Calculated properties

r²SCAN predicts that a L12 Pt3Ga(211) slab has a work function φ of 4.99 eV.

r²SCAN+rVV10 predicts that a tetragonal ZnGaAlSe4(100) slab (I-4) has a VBM depth below vacuum (semi-local functional) of 6.89 eV and a depth of the conduction band minimum below the vacuum level in semilocal DFT of 4.60 eV.

r²SCAN gives titanite-type CaSi2O5 a formation enthalpy of -3.12 eV/atom. In experiments on CaSi2O5 (P-1), the formation enthalpy is -2483 kJ/mol (by high-temperature oxide melt calorimetry).

PBE gives the TiC electrode on a dielectric bilayer of 1.8 nm HfO2 and 0.4 nm SiO2 with 1 aluminum, 1 nitrogen and 4 hafnium atoms in the capping, oxygen and contact planes respectively a W_sep of 5.43 J m-2.

r²SCAN gives CaCeBi2O6 (Pm) a magnetic moment of 0.00 μ_B/atom.

r²SCAN gives Si: silicon with 3 B added and 1 Si removed, in charge state −1, structure 6246b9 a ΔE vs. initial structure of 0.12 eV.

r²SCAN gives tetragonal Th2Hf2GeSb (I4mm) a theoretical density of 11.02 g/cc, a ΔE vs. competing phases of 86 meV atom⁻¹, an E_coh of 5.81 eV/atom and a D(E_F) of 0.93 per eV per atom.

VASP (PBEsol with hybrid band edges) predicts that 4H-SiC with aluminum and nitrogen doping concentrations of 10^20.3 and 10^19.5 cm^-3, respectively, grown at 1800 °C and anion share 1 (remark: in holes, at the solubility limit) has a log₁₀(doping limit/cm⁻³) of 15.82.

r²SCAN gives an orthorhombic PdPtSi(001) slab (Pnma) a work function φ of 4.68 eV.

r²SCAN+rVV10 gives a monoclinic SnGeS2(100) slab (P2_1/m) an E_vac − E_VBM (slab's XC functional) of 4.36 eV and an electron affinity calculated with the slab's functional of 3.49 eV.

VASP (PBE-TS) gives LAU-type GeO2 (220 K, 1 bar) (Kr alone) an intracrystalline diffusion barrier of 12.5 RT and a log10(K_H [mmol g⁻¹ bar⁻¹]) of 2.13.

r²SCAN+rVV10 predicts that rhombohedral Ca3O2(OH)2 (R-3m) has a theoretical density of 2.92 g/cc, a ΔE vs. competing phases of 12 meV atom⁻¹ and an E_coh of 5.11 eV/atom.